Within HSE06, Rb3TaTe4 in I-43m, cubic (+3.6% (001) biaxial strain) is found to have an average volume per atom of 47.1 Å^3/atom. K2SI3Br3 in Fmm2, orthorhombic (+1.6% (001) biaxial strain) was studied in M06-2X, where its calculated direct band gap equals 3.897 eV. WMoRu5Ag in Amm2, orthorhombic (+1.6% (001) biaxial strain) was studied in r2SCAN, where its largest Ru–ligand distance in the first coordination shell equals 2.844 Å and its strain perpendicular to the (001) plane equals -1.270 %. Within MS2, Cd2In3MnS8 in R-3m, rhombohedral is found to have a density of states within about 0.4 eV of the Fermi energy of 0.144 states/eV per atom, a spin polarization ratio near the Fermi energy of 99.92 % and a largest on-site spin moment of 3.769 μB. Within HSE06, CaPAsO6 in P312 (on the lattice of CaSbAsO6) is found to have an effective mass of electrons of 0.45 m_0. When NpBr3 (P63/m) is measured, the volume is 29.73 Å³/atom (diffraction). neptunium tribromide (NpBr3) in P63/m, hexagonal was studied in r2SCAN, where its average volume per atom equals 30.4 Å^3/atom. Within DD-r²SCANH, C18H14O2Se2 in P-1 (+1.5% biaxial strain in the (010) plane, other dimensions held) (remark: doubtful: the k-mesh, or the interpolation on it, may be too coarse) is found to have a calculated direct band gap of 1.689 eV. Within vdW-DF3-opt2, ZnAg in Fd-3m, cubic is found to have a density of states within about 0.2 eV of the Fermi energy of 0.277 states/eV per atom. Within rev-vdW-DF2, PtTe in R-3m, rhombohedral is found to have a density of states within about 0.2 eV of the Fermi energy of 0.482 states/eV per atom and an average band velocity magnitude at E_F of 7.889 10⁵ m/s. titanium orthosilicate (TiSiO4) in I-4m2, tetragonal was studied in LDA (remark: doubtful), where its effective mass of electrons equals 1.02 m_0. TiTa in Pmmn, orthorhombic (lattice parameters set to TiMo values) was studied in MS1, where its density of states within about 0.2 eV of the Fermi energy equals 1.411 states/eV per atom. ordered Al2SiSe0.5S0.5 in Aem2, orthorhombic was studied in HLE16, where its effective mass of electrons equals 0.26 m_0.